First-principles data

Crystal & Symmetry & System & Method & Remark & Highest-frequency Γ mode without LO–TO splitting [cm^-1] & observed \\
\hline
Li$_3$Pb & Fm$\bar{3}$m & lattice parameters set to Li$_3$Ge values & DFT (PBEsol) & without LO-TO splitting & 435 & - \\
Si$_2$GeSn & P3m1 & ε$_{biax}$ = -1.5% in the (0001) plane & DFT (PBE) & without LO-TO splitting & 373 & - \\
Ge11Sn & P3m1 & - & SevenNet-0 (machine-learned potential) & without LO-TO splitting & 205 & - \\
tetragonal TiH$_2$ & - & ε$_{biax}$ = +0.5% in the (110) plane & revPBE & without LO-TO splitting & 1304 & - \\
GaAl$_3$O$_6$ & R3 & - & DFT (PBE) & without LO-TO splitting & 701 & - \\
S & P3$_1$21 & - & DFT-LDA & without LO-TO splitting & 437 & S (Fddd): highest zone-centre phonon 477 cm⁻¹ (the highest of the modes with A_g symmetry, below 20 K, by vibrational spectroscopy) \\
cubic KSnI$_3$ & - & at 4 GPa & r2SCAN meta-GGA & doubtful: the k-mesh, or the interpolation on it, may be too coarse; without LO-TO splitting & 117 & - \\
AlB2-type TiB2 & P6/mmm & - & optB88-vdW & without LO-TO splitting & 863 & - \\
zinc-blende ZnO & - & - & SCAN & without LO-TO splitting & 380 & ZnO (P63mc): highest zone-centre phonon 551.7 cm⁻¹ (single crystal, 10 K, inelastic neutron scattering) \\
GaAlAsSb & R3m & shear strain of +4.5% between the [0001] and [1$\bar{1}$00] directions & PET-OMat-S+D3(BJ) (machine-learned potential) & without LO-TO splitting & 361 & - \\
rock-salt HfC & Fm-3m & - & WC & without LO-TO splitting & 451 & - \\
HgZnSTe & R3m & at 6 GPa & Stillinger-Weber (force field) & without LO-TO splitting & 426 & - \\
RbNbO3 & P4mm & on the lattice of KNbO3 & DFT (PBE) & without LO-TO splitting & 635 & - \\
AlN & Fm-3m & - & DFT (PBEsol) & without LO-TO splitting & 465 & AlN (F-43m): highest zone-centre phonon 646 cm⁻¹ (film, infrared spectroscopic ellipsometry) \\
Ag$_2$TaNbO$_6$ & P4/m & - & MACE-MPA-0 (machine-learned potential) & without LO-TO splitting & 828 & - \\
MgZn$_3$O$_4$ & I$\bar{4}$2m & ε$_{biax}$ = -1.5% in the (100) plane & rigid-ion Morse (force field) & without LO-TO splitting & 625 & - \\
BaAl2ZrO6 & P4/mmm & - & rigid-ion Morse (force field) & without LO-TO splitting & 883 & - \\
ZrWS$_8$ & P422 & - & PET-OMat-S (machine-learned potential) & without LO-TO splitting & 398 & - \\
Cs$_2$LiBiCl$_6$ & P4/mmm & - & PET-OMat-S (machine-learned potential) & without LO-TO splitting & 244 & - \\
Ca$_3$ZnO$_4$ & R$\bar{3}$m & - & rigid-ion Morse (force field) & without LO-TO splitting & 635 & - \\
MgZnW$_2$O$_8$ & P2 & - & PET-OMAD-S (machine-learned potential) & without LO-TO splitting & 887 & - \\
Mg$_2$SSe & R3m & - & DFT (PBEsol) & without LO-TO splitting & 339 & - \\
cubic PbZrO3 & Pm-3m & at 6 GPa & DFT (PBEsol) & without LO-TO splitting & 604 & - \\
vacancy-ordered double perovskite PdCs$_2$I$_6$ & - & - & PET-MAD-S 1.6+D3(BJ) (machine-learned potential) & without LO-TO splitting & 202 & - \\